- lead tin sulfide PbSn7S8 in R3: HSE calculated electronic band gap 1.83 eV
- Cs5K19Te12 in P-62m: HSEsol calculated electronic band gap 2.58 eV
- indium aluminum nitride InAl4N5 in Cc: HSE calculated electronic band gap 4.13 eV; vs measured: Al0.8In0.2N (alloy, P63mc): band gap 4.24 eV (film, along c, 300 K, spectroscopic ellipsometry)
- SrCl2 in P42/mnm: HSE calculated electronic band gap 6.63 eV; vs measured: SrCl2 (Fm-3m): band gap 7.5 eV (Cl K and L2)